aluminium nitride (AlN) (space group R3m) / DD-RSH-CAM / calculated width of the largest electronic gap close to E_F: 6.154 eV / calculated E_LUMO − E_HOMO: 6.154 eV; vs measured: AlN (P63mc): band gap = 6.19 eV (7 K)
Sn2AgRh2 (space group P4/mbm), (1 0 0) face, 11.3-Å-thick slab / DFT-HSE06 / calculated band gap: 0.00 eV
c-boron nitride, cobalt replacing boron (CoB), with 3.7% cobalt / DFT-HSE06 / calculated E_LUMO − E_HOMO: 0.000 eV / net magnetic moment of the simulation cell (spin only): 2 Bohr magnetons / largest local magnetic moment (spin contribution): 1.850 Bohr magnetons
zircon scandium orthovanadate, niobium replacing vanadium (Nb_V), 1/6 substitution / DFT-PBEsol / energy of substitution: -0.06 eV
LiNbO3-type magnesium metatitanate (space group R3c) / rigid-ion Morse (force field) / single-crystal elastic constant C44: 97.95 GPa / Poisson's ratio (Voigt–Reuss–Hill average): 0.274 / aggregate compressional wave velocity V_P: 9.266 km s⁻¹ / v_t (polycrystal): 5.170 km s⁻¹ / Θ_D (elastic): 788.1 K; vs measured: MgTiO3 (R-3): Debye temperature = 687 K (from elastic constants, from the density and sound velocities measured by Liebermann); MgTiO3 (ilmenite structure, R-3): longitudinal speed of sound = 8.38 km/s (polycrystal), transverse speed of sound = 4.49 km/s (polycrystal)
lanthanum diselenide (LaSe2) (space group C2/m), iodine replacing selenium (ISe) (4-fold site), 1/20 substitution / MS0 / calculated width of the largest electronic gap close to E_F: 0.659 eV / calculated E_LUMO − E_HOMO: 0.000 eV; vs measured: LaSe2 (P21/c): band gap = 1.06 eV (film, optical transmission)
GaIn3TeSe2S (space group Pm) / r2SCAN+D3(BJ) / bulk modulus B: 28 GPa
NbRuO4 (space group I4_1md), (1 1 0) face, 7.2-Å-thick slab / DFT-r2SCAN / density of states within about 0.2 eV of the Fermi energy: 0.291 states/eV per atom / spin polarization near the Fermi level: -94.89 % / largest local magnetic moment (spin contribution): 0.754 Bohr magnetons
Ga2Al3N2P3 (space group P1), Ge substituting for Al (site 2 of 3), 1 in 9 / PET-MAD-S 1.6+D3(BJ) (machine-learned potential) / energy of substitution: 1.58 eV
SnGa2CdO6 (space group C2/c), (0 0 1) face, 5.5-Å-thick slab / DFT-PBEsol / surface formation energy: 0.74 J m-2
AuNiBaP (space group P4/nmm), (1 0 0) face, 5.8-Å-thick slab / MVS / density of states within about 0.2 eV of the Fermi energy: 0.578 states/eV per atom
NiCo7Fe8 (space group Fmmm) / r2SCAN+rVV10 / density of states within about 0.4 eV of the Fermi energy: 0.579 states/eV per atom / spin polarization near the Fermi level: -54.26 % / largest local magnetic moment (spin contribution): 3.108 Bohr magnetons
PuCaO4 (space group R-3m) / DFT-r2SCAN / largest local magnetic moment (spin contribution): 2.640 Bohr magnetons
Zn2CuP2O8 (space group P-1), magnesium replacing zinc (MgZn), 1/4 substitution / DD-r2SCANH (remark: doubtful) / calculated width of the largest electronic gap close to E_F: 5.696 eV
CuBaSb (space group P6_3/mmc), tin replacing antimony (SnSb), 1/8 substitution / DFT-r2SCAN / a-axis length: 4.583 Å / c lattice constant: 9.688 Å / average distance from the impurity site to the 3 nearest atoms: 2.625 Å / relative change in volume per atom: 0.585 %
Bi2Sb2S3Te3 (space group C2/m), neutral missing sulfur atom (VS) (6-fold site), supercell of 30 atoms / HSE06+D3(BJ) / calculated E_LUMO − E_HOMO: 0.189 eV
CsRb3KNaAs2 (space group P3m1) / DFT-HSE06 / ΔE_f: -0.34 eV per atom
TiHfCo12Si8 (space group P-6m2) / AM05 (remark: doubtful: it includes the strain energy of another functional's geometry) / ΔE_f: -0.67 eV per atom
Zn2Cd2SSe3 (space group Amm2), bismuth replacing selenium (BiSe) (site 2 of 2), 1/12 substitution / DFT (LDA) (remark: doubtful: it includes the strain energy of another functional's geometry) / energy of substitution: 2.62 eV
AgTi2 (space group I4/mmm), gold replacing titanium (AuTi), 1/18 substitution / DFT-r2SCAN / density of states within about 0.4 eV of the Fermi energy: 0.765 states/eV per atom
LiTcF6 (space group Fm-3m) / r2SCAN+rVV10 / density of states within about 0.4 eV of the Fermi energy: 0.993 states/eV per atom
Sc2YN (space group R-3m), (11-20) face, 6.5-Å-thick slab / DFT-r2SCAN / mean nearest-neighbour (NN) spacing: 2.400 Å / distance between the top and bottom atomic planes of the slab: 5.278 Å / smallest interatomic separation: 2.021 Å
PtSnTi2Se8 (space group C2/m), 2D sheet, number of layers: 1 / HSE06+D3 / calculated minimum direct energy gap: 0.992 eV
Ge3Sn3Si2 (space group Cm) / HSE12 / average electron effective mass: 0.13 mₑ
Sn2HfBa3O9 (space group P-3m1), strontium replacing barium (SrBa) (site 2 of 2), 1/9 substitution / MS1 / calculated width of the largest electronic gap close to E_F: 3.194 eV / calculated E_LUMO − E_HOMO: 3.194 eV
Cu2CoSc3 (space group Cmmm) / DFT-r2SCAN / density of states within about 0.2 eV of the Fermi energy: 0.626 states/eV per atom / spin polarization near the Fermi level: 1.68 % / largest local magnetic moment (spin contribution): 1.068 Bohr magnetons
Ca2H3Br (space group P-3m1), (11-20) face, 11.6-Å-thick slab / BLYP / calculated minimum direct energy gap: 2.426 eV
tantalum metal (Ta) (space group P6_3/mmc) / spline MEAM (force field) / atomic volume: 19.0 Å³ per atom; vs measured: Ta (P-421m): volume = 18.41 Å³/atom (diffraction)
ZnLiKTe2 (space group I-4m2), neutral tellurium-on-zinc antisite defect (TeZn), supercell of 25 atoms / DFT-HSE06 / calculated width of the largest electronic gap close to E_F: 1.448 eV / calculated E_LUMO − E_HOMO: 1.448 eV
ReIn6O12 (space group R-3) / EV93 / largest local magnetic moment (spin contribution): 0.769 Bohr magnetons
Cd2Zn3S2Se3 (space group Imm2), Sb substituting for Zn (next to 2 S and 2 Se), 1 in 9 / PBEsol+D3(BJ) (remark: doubtful: it includes the strain energy of another functional's geometry) / energy of substitution: 2.93 eV
CeBaN2 (space group P6_3/mmc), (11-20) face, 9.1-Å-thick slab / HISS / VBM depth below vacuum: 2.20 eV